1. CdAg₂SiS₂Se₂ in No. 5: PBEsol (remark: doubtful) orientationally averaged electronic relative permittivity εr,∞ 8.033, isotropically averaged refractive index n(λ → ∞) 2.834
2. CdMnS2 in Cm: PBEsol (remark: doubtful) harmonic average of the effective mass of holes over crystal directions 0.867 m_e
3. ordered Co₂Ge₀.₅Si₀.₅ in No. 123: LDA (remark: doubtful: it includes the strain energy of another functional's geometry) formation energy -0.1 eV/atom
4. Cd₂SrN₂ in No. 164: PET-MAD-S 1.6 (machine-learned potential) V/N 17 Å^3/atom
5. PtSn₂S₆ in No. 164: TASK effective mass of electrons 0.49 m_e
6. Al₂GaIn₂N₅ in No. 119: PET-OMAD-S (machine-learned potential) elastic stiffness coefficient c44 99.81 GPa, Hill-averaged Poisson ratio 0.299, Vickers hardness (empirical model) 11.50 GPa, longitudinal acoustic velocity (polycrystalline average) 6.880 km s⁻¹, shear sound speed (polycrystalline) 3.682 km s⁻¹, elastic Debye temperature θD 527.3 K
7. bcc Cr, +0.5% biaxial strain in the (001) plane: PBEsol V/N 11 Å^3/atom [experimental value: unstrained Cr (Im-3m): volume = 11.99 Å³/atom (diffraction)]
8. Al₃GaBP₅ in No. 160: r2SCAN V/N 19 Å^3/atom
9. ZnPdRhTa in No. 119: BLYP near-Fermi-level density of states (DOS, window half-width ≈ 0.2 eV) 0.474 states/eV per atom, Fermi velocity averaged over the Fermi surface 2.382 10⁵ m/s
10. Br in No. 139: PET-OMat-S (machine-learned potential) (remark: doubtful: it includes the strain energy of another functional's geometry) E − E(Cmce) 198.1 meV/atom
11. Pd2ZrPb3 in Fmm2: PET-OMAD-S (machine-learned potential) compression modulus 90 GPa
12. SnGe4Se3Te2 in I4mm, +2% biaxial strain in the (110) plane: r2SCAN V/N 27 Å^3/atom
13. CuCo₃ in No. 187, -1.6% biaxial strain in the (0001) plane: rSCAN near-Fermi-level density of states (DOS, window half-width ≈ 0.2 eV) 0.835 states/eV per atom, Fermi velocity averaged over the Fermi surface 3.213 10⁵ m/s, spin polarization near the Fermi level -69.32 %, max. atomic spin moment ms 1.767 Bohr magnetons
14. RaVF6 in R-3m: r2SCAN max. atomic spin moment ms 0.960 Bohr magnetons
15. Nb₃TiS₄Se₄ in No. 156, at 1.5 GPa: r²SCAN+D3(BJ) V/N 20 Å^3/atom
16. PdSiSe₃ in No. 12: DSH calculated energy gap 2.1 eV
17. Ru₂ReSb in No. 139: r2SCAN lowest Γ-point phonon frequency excluding acoustic modes (imaginary reported as negative) 28.65 cm-1
18. Rh7Ag in Fm-3m: HSE12s Hill-averaged Poisson ratio 0.296, longitudinal acoustic velocity (polycrystalline average) 5.814 km s⁻¹, shear sound speed (polycrystalline) 3.131 km s⁻¹, elastic Debye temperature θD 433.7 K
19. Ga₂BP₂As in No. 119: PBEsol formation energy -0.2 eV/atom
20. Hf4Ag3AuCu16 in P-43m, at 1.5 GPa: PBEsol near-Fermi-level density of states (DOS, window half-width ≈ 0.4 eV) 0.434 states/eV per atom
21. PbSrF₆ in No. 148: optPBE-vdW calculated Eg (direct) 2.730 eV
22. Mg2C in Fm-3m, +1% uniaxial strain along [111]: vdW-DF-cx V/N 14 Å^3/atom
23. Cu: MEAM (force field) V/N 12 Å^3/atom [experimental value: volume = 11.60 Å³/atom (diffraction)]
24. β-ZrSi in Cmcm: WC calculated energy gap 0.0 eV [experimental value: ZrSi (phase not stated): band gap = 0 eV (metallic, no gap)]
25. SrCF in No. 12, -4.5% biaxial strain in the (001) plane, other dimensions held: evGW0@r²SCAN calculated energy gap 6.4 eV
26. CdMoN2 in P63mc: r2SCAN V/N 12 Å^3/atom
27. Pt7Pd in Fm-3m: optB86b-vdW near-Fermi-level density of states (DOS, window half-width ≈ 0.2 eV) 1.906 states/eV per atom
28. WCs₃O₈ in No. 121: r2SCAN near-Fermi-level density of states (DOS, window half-width ≈ 0.4 eV) 0.387 states/eV per atom
29. dry ice (CO₂), at 1 GPa: HSE06+D3 V/N 14 Å^3/atom [experimental value: CO2 (Pa-3) at ambient pressure: volume = 14.82 Å³/atom (150 K, diffraction)]
30. Ni₇Fe₃ in No. 12: PBEsol spin polarization near the Fermi level -61.40 %, GH 104.9 GPa, E_VRH 271.5 GPa, max. atomic spin moment ms 2.828 Bohr magnetons, Hill-averaged Poisson ratio 0.294, longitudinal acoustic velocity (polycrystalline average) 6.316 km s⁻¹
31. SeS in No. 1, +1% biaxial strain in the (001) plane: PBEsol+D3(BJ) (remark: doubtful) harmonic average of the effective mass of holes over crystal directions 0.834 m_e
32. YbKBr₃ in No. 221, +1.5% biaxial strain in the (111) plane: r²SCAN+SOC (remark: 4f levels left out) harmonic average of the effective mass of holes over crystal directions 1.462 m_e